Computed values

We ran PBEsol on orthorhombic Hf4Ir4Co2Ni2AlGa3 [Fmm2] and found that its net moment is 0.14 μB/atom.
We ran SOGGA on monoclinic Na5AuBr3Cl [Cm] and found that its volume is 25.0 Å³/atom.
We ran r2SCAN on hafnium substituting for calcium (Hf_Ca) in rhombohedral CaRuPd2Ga4 [R-3m] (substituted fraction x = 1/4) and found that its substitution energy is 1.01 eV.
When a cubic TiV2Ir(1 1 0) slab [F-43m] (slab thickness = 6.4 Å) is calculated with r2SCAN, the work function is 4.55 eV.
We ran HSE06 on a neutral Pd vacancy in BaPd4SnP2 [P4/mmm] (32-atom cell, from the pure elements) (remark: doubtful: it includes the strain energy of another functional's geometry) and found that its defect formation energy is 1.62 eV.
We ran PBEsol on the (0 1 0) surface plane of orthorhombic barium zinc oxide (BaZnO2) [Pna21] (slab thickness = 7.3 Å) and found that its calculated band gap is 2.16 eV.
We ran HSE06 on a tetragonal Sr2CaBN3(1 1 0) slab [P4/mmm] (slab thickness = 5.2 Å) and found that its electron affinity is 1.43 eV.
When a neutral Se vacancy (site 1 of 5) in a sheet of Zr4SnSe10 (30-atom cell, from the pure elements) is calculated with optPBE-vdW (remark: doubtful: it includes the strain energy of another functional's geometry), the defect formation energy is 2.26 eV.
When an orthorhombic Ca2MgSe3(1 0 0) slab [Immm] (slab thickness = 4.0 Å) is calculated with r²SCAN+D3(BJ)-ATM, the calculated band gap is 2.83 eV.
When monoclinic AlGaSb2O8 [Cm] is calculated with MACE-MPA-0+D3(BJ) (machine-learned potential), the energy of formation is -1.97 eV/atom.
When hexagonal MgCu3Ga2 [P63/mmc] is calculated with r²SCAN+SOC, the density of states within about 0.4 eV of the Fermi level is 0.272 states/eV per atom.
When the (001) surface of GdNbO4 [I41/a] (8.3 Å film) is calculated with r2SCAN, the largest spin moment on one atom is 6.752 μB.
We ran r2SCAN on monoclinic WNi4 [C2/m] and found that its density of states within about 0.4 eV of the Fermi level is 0.966 states/eV per atom.
We ran LDA on Bi2SeS3 [Cm] (remark: doubtful) and found that its mean electron mass is 0.37 m_e.
When a slab cut parallel to the (001) plane of Y5GeTe4 (with a thickness of about 9 Å) is calculated with TASK, the work function is 2.22 eV.
When CaMgSe2 [Amm2] is calculated with r2SCAN, the volume is 28.2 Å³/atom.
When the (010) surface of Cs2AuCdO [P21/m] (9.7 Å film) is calculated with r2SCAN, the mean distance to the nearest neighbour is 2.521 Å, the distance between the film's outermost nuclei is 8.439 Å and the shortest distance between two atoms is 2.076 Å.
We ran SOGGA11 on a neutral I vacancy (3-fold site) in Zn3PBrI2 [Pm] (28-atom cell, from the pure elements) (remark: doubtful: it includes the strain energy of another functional's geometry) and found that its defect formation energy is 1.84 eV.
In the lab, PtS2 (1T layered, P-3m1) shows a band gap of 1.03 eV (few layers, film, 3.8 nm, 77 K, STS). We ran r²SCAN+rVV10 on a two-dimensional (2D) nanosheet of orthorhombic platinum disulphide (PtS2) [Pbca] (3-layer-thick film) and found that its calculated band gap is 1.56 eV.
We ran HSE06+D3(BJ) on monoclinic CuAgBiF8 [Cm] (remark: doubtful: it includes the strain energy of another functional's geometry) and found that its energy of formation is -1.64 eV/atom.
We ran MS0 on cubic PdIn [Pm-3m] and found that its density of states within about 0.4 eV of the Fermi level is 0.325 states/eV per atom.
When a neutral Rh-on-Pt antisite in YRhPtSi2 [I-4m2] (25-atom cell) is calculated with BEEF-vdW, the density of states within about 0.4 eV of the Fermi level is 0.515 states/eV per atom.
When a neutral Sb-on-Br antisite (site 2 of 3) in Sr4SbBr5 [C2/m] (30-atom cell) is calculated with r²SCAN0, the calculated widest gap near the Fermi level is 2.356 eV and the calculated gap between filled and empty levels is 2.356 eV.
We ran HSE06 on a neutral aluminum-on-gallium antisite defect (Al_Ga) (site 2 of 4) in triclinic Ga4Al2As5Sb [P1] (24-atom simulation cell) and found that its calculated widest gap near the Fermi level is 1.322 eV and its calculated gap between filled and empty levels is 1.322 eV.
We ran r2SCAN on a tetragonal Zr2VMnGe2(0 0 1) slab [P-4m2] (slab thickness = 14.1 Å) (remark: doubtful) and found that its net moment is 0.39 μB/atom.
We ran r2SCAN on a neutral aluminum-site vacancy (V_Al) (site 2 of 2) in rhombohedral Sr3Al2Hf3O12 [R3] (40-atom supercell, referenced to the pure elements) and found that its defect formation energy is 11.82 eV.
We ran r²SCAN+SOC on tantalum substituting for platinum (Ta_Pt) in 1T-platinum(IV) selenide (substituted fraction x = 1/18) (remark: doubtful: it includes the strain energy of another functional's geometry) and found that its substitution energy is -0.53 eV.
We ran HISS on a hexagonal MnNi3(0001) slab [P63/mmc] (slab thickness = 8.1 Å) (remark: doubtful: it includes the strain energy of another functional's geometry) and found that its surface energy is 1.04 J/m2.
We ran PBEsol on a tetragonal LaPd4Sn2(1 0 0) slab [P42/mnm] (slab thickness = 12.0 Å) and found that its density of states within about 0.2 eV of the Fermi level is 0.531 states/eV per atom.
When a neutral bismuth-on-lanthanum antisite defect (Bi_La) (site 2 of 2) in rhombohedral La2BiFeO6 [R3] (30-atom supercell, referenced to the pure elements) is calculated with HSE06, the defect formation energy is 6.06 eV.
When a neutral nickel-site vacancy (V_Ni) (site 4 of 4) in tetragonal Hf2PdNi9 [P4/mmm] (48-atom supercell, referenced to the pure elements) is calculated with PBEsol, the defect formation energy is 1.44 eV.
When a rhombohedral Nb3W(0001) slab [R-3m] (slab thickness = 3.7 Å) is calculated with r2SCAN, the calculated band gap is 0.00 eV.